Simulation summary

Compound & Space group & System & Theory & Theoretical bandgap [eV] & observed \\
\hline
AlInO3 & R32 & (10-10)-plane biaxial strain: -1.2% & HSE06@PBE & 4.00 & - \\
aluminum trichloride (AlCl3) & C2/m & +1.5% (001) biaxial strain, out-of-plane dimension fixed & HSE06 & 6.59 & - \\
alpha-quartz silicon dioxide & P3_221 & - & HSE06 & 7.55 & band gap = 8.9 eV (hexagonal, direct) \\
HfZrN2Br2 & - & sheet & PBE & 1.80 & - \\
CsCl-type ZrCu & - & uniaxially strained by +1% along [110] & LDA & 0.00 & - \\
LaPt3Ga2 & P6/mmm & +1% biaxial strain in the (0001) plane & r2SCAN & 0.00 & - \\
SnTeO4 & Cmmm & - & HSE06@PBE & 1.38 & - \\
Cd2SSe & Cm & +3% shear strain between [100] and [010] & r2SCAN & 1.21 & - \\
ordered AlP0.25As0.75 & P3m1 & - & GW (G0W0 from PBE) & 2.30 & - \\
ordered Hf0.5Zr0.5Br4 & P2 & - & optB88-vdW & 2.73 & - \\
ordered CuIn0.5Ga0.5O2 & P-3m1 & - & r2SCAN & 0.75 & - \\
AlB2-type chromium diboride & - & at 16 GPa & PBEsol & 0.00 & CrB2 (P6/mmm) at ambient pressure: band gap = 0 eV (a metal, no gap) \\